Computed values

| Crystal | Symmetry | Method | Volume per atom [Å3/atom] | experiment |
|---|---|---|---|---|
| Sc2HfO | P63/mmc | r2SCAN | 17.1 | - |
| K3BC2N2 | Cm | r2SCAN | 21.0 | - |
| Ca2Pd3Cd | R-3m | r2SCAN | 20.0 | - |
| PdBeSi3 | P3m1 | r2SCAN | 17.1 | - |
| SrPd2As2 | I4/mmm | r²SCAN+rVV10 | 19.6 | - |
| ZnBe2Cl6 | Ccce | r²SCAN+rVV10 | 20.7 | - |
| ordered Hf0.5Ti0.5Cl2 | Pmn21 | r²SCAN+D4 | 21.2 | - |
| La2ReO5 | I4/m | r2SCAN | 15.1 | - |
| NaSnN | P63mc | rev-vdW-DF2 | 17.8 | volume 17.44 Å³/atom (220 K, diffraction) |
| (H3O)Ge2HBr2 | P3m1 | r²SCAN+rVV10 | 17.9 | - |
| Pb2ScSbO6 | R3 | HSE06 | 13.5 | - |
| MgAl2Ge3 | I41/amd | r2SCAN | 17.8 | - |
| sodium dithiophosphate (Na3PO2S2) | Fmm2 | r²SCAN+rVV10 | 17.7 | Na3PO2S2 (Pbca): volume 18.17 Å³/atom (diffraction) |
| perovskite AgMgF3 | - | HSE06 | 12.3 | - |
| NaNb2O4Br3 | Cmm2 | r2SCAN | 22.1 | - |
| BaPdHfS3 | Ama2 | r2SCAN | 21.9 | - |